Calculated properties

ScAlGe (P4/nmm), (100) surface, 3.9 Å film
functional: HISS
density of states within about 0.2 eV of the Fermi energy: 0.574 states/eV per atom

MgZn2Se2Te(100) surface (Imm2), 8.3 Å thin film
functional: DFT-HSE06
theoretical VBM–CBM gap: 3.07 eV

Hf2ZrCo3(110) surface (P4/mmm), 8.8 Å thin film
functional: DFT-HSE06
remark: doubtful
work function Φ: 4.04 eV

Sr2Au4CuSi3 (P-4m2), neutral Cu-on-Au antisite (Cu_Au) (site 1 of 3), 30-site supercell, all Δμ = 0 relative to the elemental phases
functional: MS0
remark: doubtful: it includes the strain energy of another functional's geometry
defect formation energy: 0.67 eV

AlBiS2(11-20) surface (R-3m), 10.5 Å thin film
functional: HISS
theoretical VBM–CBM gap: 0.73 eV

ordered Sn0.5Ge0.1Si0.4 (Cm), neutral Ge-on-Si antisite (Ge_Si) (next to 4 Sn), 30 atoms per supercell
functional: DFT-r2SCAN
average outward displacement of the defect's nearest neighbors: 0.033 Å
maximum host-atom displacement Δr_max: 0.038 Å

NbW3S5Te3 (P3m1), P incorporated on the S sublattice (P_S) (site 3 of 5), 1 out of 15
functional: r2SCAN+D3(BJ)-ATM+SOC
remark: doubtful
density of states within about 0.4 eV of the Fermi energy: 0.376 states/eV per atom

SnCo3Ge2 (P6/mmm), neutral Ge monovacancy (V_Ge), 36-site supercell, all Δμ = 0 relative to the elemental phases
functional: PET-OMat-S (machine-learned potential)
defect formation energy: 2.60 eV

ScZrRuIr(110) surface (F-43m), 6.8 Å thin film
functional: optB88-vdW
work function Φ: 4.48 eV

LaMo6Se8 (R-3), P substituting for Se (4-fold site), 1 in 16
functional: DFT-r2SCAN
substitutional energy: 1.05 eV

InGaAlP3 (Cmc21)
functional: DFT-PBEsol
formation energy per atom: -0.38 eV/atom

Ti2GaN (P63/mmc), Hg substituting for Ga, 1 in 8
functional: r2SCAN+rVV10
substitutional energy: 0.93 eV

VTiTaC3 (P3m1), neutral C vacancy (next to 3 Ta and 3 Ti), 24-atom cell, from the pure elements
functional: DFT (LDA)
remark: doubtful: it includes the strain energy of another functional's geometry
defect formation energy: 0.97 eV

LaPt4Zn6 (P-6m2), neutral Zn vacancy (12-fold site), 33-atom cell
functional: DFT-r2SCAN
average outward displacement of the defect's nearest neighbors: -0.039 Å
maximum host-atom displacement Δr_max: 0.149 Å

FeWO4Cl (P4/nmm), freestanding sheet, 1L
functional: r2SCAN+rVV10+SOC
remark: not the ground state
ionisation energy: 8.40 eV

MnGa12(001) surface (Im-3), 3.7 Å thin film
functional: HSE12s
net spin moment: 0.34 μ_B/atom

rhombohedral Ba2BiTaO6, C incorporated on the O sublattice (C_O), 1 out of 18
functional: DFT-HSE06
remark: doubtful
largest local spin magnetic moment μ_spin: 1.285 Bohr magnetons

L12 TiIr3 (Pm-3m), Ag incorporated on the Ti sublattice (Ag_Ti), 1 out of 8
functional: PBEsol+DMFT
largest persistent d-electron local moment in the paramagnet: 0.079 Bohr magnetons
largest equal-time local magnetic moment of any d shell: 1.567 Bohr magnetons

LuRe2(10-10) surface (P63/mmc), 4.6 Å thin film
functional: DFT-r2SCAN
density of states within about 0.2 eV of the Fermi energy: 0.874 states/eV per atom

scheelite strontium tungstate(101) surface (I41/a), 4.9 Å thin film
functional: r2SCAN+SOC
theoretical smallest direct gap: 5.595 eV

CaNiO3 (R-3c)
functional: DFT-PBEsol
density of states within about 0.4 eV of the Fermi energy: 0.724 states/eV per atom

SnPtS3Se (Cm), freestanding sheet, 3 monolayers
functional: DFT-r2SCAN
theoretical VBM–CBM gap: 1.44 eV

RhAu2Zn3 (P4/mmm), neutral Au-on-Rh antisite, 24-atom cell
functional: AM05
density of states within about 0.4 eV of the Fermi energy: 0.287 states/eV per atom

RhNi4Al5(110) surface (P4/mmm), 4.1 Å thin film
functional: DFT-PBEsol
work function Φ: 4.80 eV

HgSnSe(11-20) surface (P3m1), 4.1 Å thin film
functional: DFT-r2SCAN
electron affinity (EA): 3.63 eV

tetragonal sodium thioantimonate
functional: MACE-MPA-0 (machine-learned potential)
average volume per atom: 24.2 Å^3/atom
measured: volume 23.39 Å³/atom (diffraction)

NiMoB (P4/nbm)
functional: DFT-HSE06
theoretical VBM–CBM gap: 0.00 eV

niobium digermanide (P6422), Ti incorporated on the Nb sublattice (Ti_Nb), 1 out of 9
functional: AM05
density of states within about 0.4 eV of the Fermi energy: 0.350 states/eV per atom

CsTlO2(11-20) surface (R-3m), 5.3 Å thin film
functional: MACE-MPA-0+D3(BJ) (machine-learned potential)
surface energy per unit area: 0.44 J/m^2

Sr3Pt (P312), Ag incorporated on the Pt sublattice (Ag_Pt), 1 out of 6
functional: r2SCAN+SOC
density of states within about 0.4 eV of the Fermi energy: 0.666 states/eV per atom

Mg4Rh3Ni (R-3m), neutral Mg monovacancy (V_Mg) (next to 3 Ni and 5 Rh), 32-site supercell, all Δμ = 0 relative to the elemental phases
functional: r2SCAN+rVV10
defect formation energy: 3.36 eV

Rb2NbO3F(100) surface (I4mm), 8.0 Å thin film
functional: DFT-HSE06
theoretical VBM–CBM gap: 4.54 eV